Simulation summary

When Zn₄AlP in F4̄3m, no. 216 is calculated with LDA, the density ρ is 1.72 g/cm^3. We ran r2SCAN on Li₃Co₂Ge₂ in R3̄m, no. 166 and found that its formation energy is -0.24 eV per atom. We ran DD-RSH-CAM with spin-orbit coupling on BaSrPI in R3̄m, no. 166 and found that its calculated DD-RSH-CAM direct–fundamental gap difference Eg,dir − Eg is 0.00 eV. When CsRbAg₂H₄ in I4̄, no. 82 is calculated with a fit to the RPA's screening (on r2SCAN's bands), the screening parameter is 1.20 Å⁻¹. When La3Ti2N5I2 in Cmmm is calculated with r2SCANh, the formation energy is -1.88 eV per atom. When RbNaCd3O4 in Cm is calculated with r2SCAN, the volume per atom is 17.0 A^3/atom. We ran r2SCAN on Ni₅Be₄P in C2/m, no. 12 and found that its density ρ is 6.57 g/cm^3, its E_hull (compound itself excluded from the hull) is 34 meV per atom, its cohesive energy is 4.62 eV per atom and its total density of states (TDOS) at EF is 0.46 per eV per atom. We ran r2SCAN+rVV10 on PdSe2 in C2/m and found that its calculated electronic band gap is 0.00 eV. Measurements on PdSe2 (layered pentagonal, Pbca) find a band gap of 0.49 eV (300 K, photoconductor spectral response).